[PBEsol] inverse perovskite La3InN, neutral Va_In center, cell size N_atoms = 40: D(E) averaged from about 0.4 eV below to about 0.4 eV above E_F = 0.682 states/eV per atom
[HSE06] wurtzite AlAs (P63mc): computed energy gap = 2.41 eV [observed: AlAs (F-43m): band gap = 2.16 eV (approximate)]
[PBEsol] W3Te2Se4, two-dimensional crystal: VBM depth below vacuum = 4.92 eV
[optB86b-vdW] 3R-MoSe2 (R3m), sheet, 1 layer: conduction band minimum below the vacuum level = 3.92 eV
[LDA] ordered Hf0.5Ti0.5O2 (P-42_1m), vanadium incorporated on the Ti sublattice, 1 out of 4: unit-cell parameter a = 4.657 Å, unit-cell parameter c = 6.090 Å, average distance from the dopant site to its 6 nearest neighbors = 1.923 Å, per-atom volume change ΔV/V_0 = -0.718 %
[PBE] gold sesquioxide(010) surface (Fdd2), d_slab = 6.4 Å (remark: doubtful: it includes the strain energy of another functional's geometry): surface energy = 1.09 J/m²
[MACE-MPA-0+D3(BJ) (machine-learned potential)] ordered Sn0.5Ge0.5SSe (Pm) (remark: without LO-TO splitting): highest optical phonon frequency at Γ = 316 cm-1
[PBE] titanium disilicide, (001)-cut slab, about 8 Å thick, with hafnium in place of the outermost titanium: electron work function = 3.57 eV
[r2SCAN+D3(BJ)-ATM] scheelite thorium orthogermanate(001) surface, d_slab = 14.3 Å: conduction band minimum below the vacuum level = 2.49 eV
[PBE] anti-rutile dititanium nitride(100) surface, d_slab = 19.8 Å: D(E) averaged from about 0.2 eV below to about 0.2 eV above E_F = 0.737 states/eV per atom
[r²SCAN] ordered ZrGe0.5Si0.5O4 (P-4m2), Sb_Zr center, 1 out of 4 (remark: doubtful: it includes the strain energy of another functional's geometry): substitution energy E_sub = 7.76 eV
[PW91] Cd2AsCl (P3m1), (11-20) surface, 9.0 Å film: conduction band minimum below the vacuum level = 4.42 eV
[LDA] rock-salt zirconium(IV) carbide(001) surface (Fm-3m), d_slab = 4.7 Å: D(E) averaged from about 0.2 eV below to about 0.2 eV above E_F = 0.107 states/eV per atom
[r2SCAN+D3(BJ)] 4H-NbSe2 (P-6m2), sheet, 4 layers (remark: doubtful: the k-mesh, or the interpolation on it, may be too coarse): cleavage energy = 0.46 J/m²
[LDA] GeSiO4 (I41md), (110) surface, 6.5 Å film (remark: doubtful: it includes the strain energy of another functional's geometry): surface energy = 1.45 J/m²
[WC] titanium(IV) oxide(001) surface (Pnma), d_slab = 13.6 Å: VBM depth below vacuum = 6.26 eV [observed: TiO2 (P42/mnm): ionisation energy = 7.36 eV (single crystal, (001) face, photoelectron spectroscopy)]
[PBEsol] ordered NiZnSb0.5As0.5 (P4mm): D(E) averaged from about 0.4 eV below to about 0.4 eV above E_F = 0.395 states/eV per atom
[PBE+rVV10L] Ni3RuSi8 (Pm-3m) (remark: doubtful: it includes the strain energy of another functional's geometry): ΔH_mix relative to NiSi2 (Fm-3m) and RuSi2 (Fm-3m) = -53.21 meV atom⁻¹
[PBEsol] Na2Ag4NbBiTe8 (Amm2): volume per atom = 33.8 A^3/atom
[PBE] WMo3N4 (P-6m2), (11-20) surface, 4.3 Å film: D(E) averaged from about 0.2 eV below to about 0.2 eV above E_F = 0.473 states/eV per atom
[PET-OMat-S (machine-learned potential)] ScInGa2Al2N6 (Cm): formation enthalpy = -0.86 eV atom⁻¹
[LDA] ordered Sn0.1Si0.4Ge0.5 (I-4), neutral H_i center, 40-atom simulation cell, with respect to the elemental phases (remark: doubtful: it includes the strain energy of another functional's geometry): energy of formation = 1.11 eV
[r²SCAN] Heusler TiCo2Sn (Fm-3m) (remark: doubtful: the average over energy may be far from the value at the Fermi level itself, and can even change the other way): spin polarisation of the electronic states near the Fermi level = 89.48 %
[RPBE] HfSnSi2O8 (I-4m2), neutral Va_Si center (site 1 of 2), 36-atom simulation cell, with respect to the elemental phases (remark: doubtful: it includes the strain energy of another functional's geometry): energy of formation = 13.75 eV